Calculated properties

VInSe3 (P2_1/m) by HSE06 -> computed electronic band gap 1.1 eV
RuBaO4F (P-1) by r²SCAN -> computed electronic band gap 0.4 eV
vanadium dioxide (C2/m) by GW (G0W0 from r2SCAN) -> computed electronic band gap 0.6 eV [observed: VO2 (phase not stated): optical gap = 0.6 eV (semiconducting low-temperature phase, approximate, gradual absorption edge, optical absorption)]
GaCuTeS (Cc) by GW (G0W0 from r2SCAN) -> computed electronic band gap 1.6 eV
PbCoP2O8 (C2/m) by HSE06 -> computed electronic band gap 1.9 eV
Bi5Ge2O12 (C2/m) by HSE06 -> computed electronic band gap 0.8 eV
ZrCuRbS3 (Cmcm), r2SCAN-optimized structure by G0W0 from r2SCAN, plus r2SCAN's shift by spin-orbit coupling -> computed electronic band gap 1.7 eV [observed: band gap = 1.44 eV (diffuse reflectance)]
PaMgLi2S4 (I-4m2) by HSE06 -> computed electronic band gap 1.7 eV
trigonal tellurium (P3_121) by optB86b-vdW -> computed electronic band gap 0.1 eV [observed: band gap = 0.34 eV (300 K)]
skutterudite cobalt triarsenide, r2SCAN-optimized structure by G0W0 from r2SCAN -> computed electronic band gap 0.3 eV [observed: band gap = 0.25 eV (thermal gap, approximate)]
CoGeRuO6 (P-31c) by HSE06 -> computed electronic band gap 1.4 eV
Th2Se5 (Pbcn), r2SCAN-optimized structure by G0W0 from HSE06 -> computed electronic band gap 1.6 eV
cuprite (dicopper oxide) by GW (G0W0 from r2SCAN) -> computed electronic band gap 1.8 eV [observed: band gap = 2.2 eV (direct)]
chalcopyrite copper indium sulfide (I-42d), r2SCAN-optimized structure by G0W0 from r2SCAN, plus r2SCAN's shift by spin-orbit coupling -> computed electronic band gap 1.0 eV [observed: band gap = 1.5 eV (chalcopyrite)]
CaNaRb2F6 (Fm-3m) by HSE06 -> computed electronic band gap 0.1 eV
VFeSb (P-3m1) by r²SCAN -> computed electronic band gap 0.0 eV
Na3CmF8 (I4/mmm) by HSE06 -> computed electronic band gap 0.9 eV
plutonium trioxide (Pm-3m) by HSE06 -> computed electronic band gap 0.4 eV
AgAl(SeO4)2 (C2/m) by GW (G0W0 from r2SCAN) -> computed electronic band gap 5.4 eV
SrGaF6 (Fm-3m) by HSE06 -> computed electronic band gap 0.7 eV
Mn0.75Zn0.25Se (F-43m), random solid solution by HSE06 -> computed electronic band gap 3.0 eV
Pu2N2Se (P6_3/mmc) by r²SCAN -> computed electronic band gap 0.3 eV
NiPdI4 (C2/m) by HSE06 -> computed electronic band gap 0.7 eV
enargite-type copper thiophosphate, r2SCAN-optimized structure by G0W0 from r2SCAN -> computed electronic band gap 2.2 eV
Cs2La10Os2Br17 (C2/m) by r2SCAN+rVV10 -> computed electronic band gap 0.3 eV
AgCe3K4S8 (R-3m) by HSE06 -> computed electronic band gap 1.2 eV
CuAg2SbS4 (I-42m) by GW (G0W0 from HSE06) -> computed electronic band gap 1.0 eV
CdAg2GeS4 (Pmn2_1) by GW (G0W0 from r2SCAN) -> computed electronic band gap 2.0 eV [observed: CdAg2GeS4 (orthorhombic, Pna2_1, Pna21): band gap = 2.32 eV]
pyrochlore silver antimonate by GW (G0W0 from r2SCAN) -> computed electronic band gap 2.7 eV [observed: band gap = 2.3 eV (powder, spectroscopic ellipsometry)]
Cu2CsI3 (Cmcm), r2SCAN+rVV10 optimized structure by G0W0 from r2SCAN -> computed electronic band gap 3.8 eV
Ca3TaO6 (R-3) by HSE06 -> computed electronic band gap 0.1 eV
Zn0.9Cd0.1SnAs2 (I-42d), random solid solution by HSE06 -> computed electronic band gap 0.7 eV